DFT results

1. KInMo₂O₈ (#148): DFT-HSE06 calculated lowest direct bandgap 5.41 eV
2. Cr₂Mn₃Ni₉P₇ (#174): DFT-r2SCAN calculated E_gap 0.00 eV
3. TaMnBe (#74): DFT-r2SCAN heat of formation -0.15 eV per atom
4. MnCl (P63/mmc): r²SCAN+U maximum on-site magnetic moment 4.48 μ_B, magnetic polarization J 0.00 T, energy of the lowest non-ferromagnetic order relative to the ferromagnetic state -76 meV per magnetic atom
5. CaTa₂O₆ (#36): DFT-r2SCAN atomic volume 12.6 A^3/atom [lab value: CaTa2O6 (Pnma): volume 12.41 Å³/atom (diffraction)]
6. Y₃Co₂Se₂ (#166): DFT (LDA) heat of formation -1.24 eV per atom
7. BaYMn₄P₄ (#123): DFT-r2SCAN maximum on-site magnetic moment 3.33 μ_B, magnetic polarization J 0.00 T, modulus of the electron spin polarization P(EF) 0.0 %, energy of the lowest non-ferromagnetic order relative to the ferromagnetic state -195 meV per magnetic atom
8. Si₃KrO₆ (#141): DFT-r2SCAN heat of formation -2.63 eV per atom